{"formula": "PdPtNiGa", "sg": "P4/nmm, #129", "xc": "MACE-MPA-0 (machine-learned potential)", "E_f [eV atom⁻¹]": -0.42}
{"formula": "TiAl2", "sg": "I4_1/amd, #141", "case": "(001) in-plane biaxial strain of +1%", "xc": "GGA-PBEsol", "atomic volume [A^3/atom]": 15.8, "experimental value": "unstrained TiAl2 (Cmmm): volume = 16.09 Å³/atom (diffraction)"}
{"formula": "CdRhCl6", "sg": "R-3", "xc": "vdW-DF-C09", "computed bandgap [eV]": 0.00}
{"formula": "Bi2STe2", "sg": "Cm, #8", "xc": "LDA", "E_f [eV atom⁻¹]": -0.23}
{"formula": "Pd6S", "sg": "R-3m, #166", "xc": "PET-OMat-S (machine-learned potential)", "c11 [GPa]": 148.6, "c12 [GPa]": 183.1, "c13 [GPa]": 111.5, "c33 [GPa]": 250.5, "c44 [GPa]": 6.13}
{"formula": "LiBaCa3B3N6", "sg": "R-3m, #166", "case": "constrained to the LiBaSr3B3N6 lattice", "xc": "DD-r2SCANH", "computed lowest direct band-gap energy E_dir [eV]": 4.706}
{"formula": "TeO3", "sg": "P6322", "xc": "r²SCAN", "lattice parameter along the a axis [Å]": 4.761, "c-axis length [Å]": 4.444, "density ρ [g cm⁻³]": 6.686, "average nearest-neighbor distance [Å]": 1.925, "experimental value": "TeO3 (α): density = 5.07 g/cm³"}
{"formula": "SrAg2Se2", "sg": "C2/c, #15", "xc": "HSE06", "atomic volume [A^3/atom]": 26.3}
{"formula": "cubic Laves phase TaCr2", "xc": "HSE06", "E_f [eV atom⁻¹]": 0.59, "experimental value": "formation enthalpy = -27 kJ/mol (cubic, 298 K)"}
{"formula": "Ag2ZnGa2S5", "sg": "Cm, #8", "case": "constrained to the Ag2ZnIn2S5 lattice", "xc": "HSE06", "computed lowest direct band-gap energy E_dir [eV]": 1.367}
{"formula": "GdYAs2", "sg": "R-3m, #166", "xc": "PET-OMat-S (machine-learned potential)", "VRH shear modulus G [GPa]": 44.04, "Hill-averaged Young's modulus [GPa]": 109.2, "c11 [GPa]": 125.1, "c12 [GPa]": 35.37, "c13 [GPa]": 48.86, "c33 [GPa]": 112.5}
{"formula": "MgAg2SiTeSe3", "sg": "Cm", "xc": "PBEsol0", "computed bandgap [eV]": 2.11}